{"compound": "Ga5N4Sb", "space_group": "I-4m2, No. 119", "method": "PET-OMAD-S (machine-learned potential)", "atomic volume [A^3/atom]": 14.3}
{"compound": "Bi2RuFeO6", "space_group": "R3, No. 146", "method": "GGA-PBE", "net magnetic moment μ [μ_B/atom]": 0.48}
{"compound": "rock-salt HfN", "space_group": "Fm-3m", "method": "GGA-PBEsol", "compression modulus [GPa]": 288, "experiment": "bulk modulus 306 GPa (rock salt)"}
{"compound": "Ti2NbCN2", "space_group": "Amm2, No. 38", "system": "(100)-plane biaxial strain: +0.5%", "method": "r²SCAN", "unit cell dimension a [angstrom]": 4.325, "cell length b [angstrom]": 4.351, "unit cell dimension c [angstrom]": 13.05, "mass per unit volume [g cm⁻³]": 6.186, "average distance from each atom to its closest neighbor [angstrom]": 2.144, "minimum first-shell distance around C [angstrom]": 2.139}
{"compound": "YTiO3", "space_group": "R-3c, No. 167", "method": "LAK", "D(E) averaged from about 0.2 eV below to about 0.2 eV above EF [states/eV per atom]": 0.152, "near-EF spin polarization [%]": 99.95, "highest spin magnetic moment among all atomic sites [μB]": 0.840, "experiment": "YTiO3 (Pnma): ordered moment 0.753 μB (for Ti, the component along the 7.6 Å axis, at 2 K, by neutron diffraction, on a powder)"}
{"compound": "Rb2PtF6", "space_group": "P-3m1, No. 164", "method": "GGA-PBE", "atomic volume [A^3/atom]": 17.8}
{"compound": "Ru2Co2Zn2SiGe", "space_group": "P-4m2, No. 115", "system": "[100], [001] shear strain component = +6.75%", "method": "GGA-PBEsol", "average distance from each atom to its closest neighbor [angstrom]": 2.399, "minimum first-shell distance around Co [angstrom]": 2.353, "maximum first-shell bond length around cobalt [angstrom]": 2.964}
{"compound": "hexagonal LiO", "space_group": "P63/mmc", "system": "+1.6% uniaxial strain along [11-20], other dimensions held", "method": "HSE06@PBE", "calculated min. direct gap [eV]": 4.240, "experiment": "unstrained LiO (P63/mmc): optical gap 3.0 eV (powder, 295 K, UV/Vis diffuse reflectance)"}
{"compound": "LaY3Si6N8O6", "space_group": "Cm, No. 8", "method": "MACE-MPA-0 (machine-learned potential)", "formation enthalpy [eV atom⁻¹]": -2.19}
{"compound": "MgSiP2", "space_group": "I-42d, No. 122", "system": "in the unit cell of MgSiAs2", "method": "GGA-PBEsol", "average distance from each atom to its closest neighbor [angstrom]": 2.409, "P-site bond length averaged over the 4 nearest neighbours [angstrom]": 2.493}
{"compound": "ZnS", "space_group": "R3m", "system": "+1.5% shear strain between [11-20] and [0001]", "method": "GGA-PBE", "reciprocal of the direction-averaged inverse hole effective mass [m_e]": 0.421, "energy relative to the unstrained structure [meV per atom]": 0.399, "tangential stress [GPa]": 0.423, "experiment": "unstrained ZnS (phase not stated): hole mass 0.58 m_e"}
{"compound": "C3Si2", "space_group": "R3m, No. 160", "system": "(11-20)-plane biaxial strain: -2%", "method": "GFN1-xTB (tight binding)", "calculated band gap [eV]": 0.79}
{"compound": "Fe3In", "space_group": "Pm-3m, No. 221", "system": "in the unit cell of Pt3In", "method": "GGA-PBE", "D(E) averaged from about 0.2 eV below to about 0.2 eV above EF [states/eV per atom]": 0.912, "mean Fermi velocity ⟨vF⟩ [10⁵ m/s]": 2.649, "near-EF spin polarization [%]": -51.19, "highest spin magnetic moment among all atomic sites [μB]": 2.671}
{"compound": "Ag3PS3", "space_group": "R3c, No. 161", "method": "GGA-PBE", "atomic volume [A^3/atom]": 22.2}
{"compound": "TaMo2N3", "space_group": "P-6m2, No. 187", "method": "PET-OMat-S (machine-learned potential)", "formation enthalpy [eV atom⁻¹]": -0.64}
{"compound": "L12 PdFe3", "space_group": "Pm-3m", "system": "spins ferromagnetic", "method": "r²SCAN+rVV10", "net magnetic moment μ [μ_B/atom]": 2.30}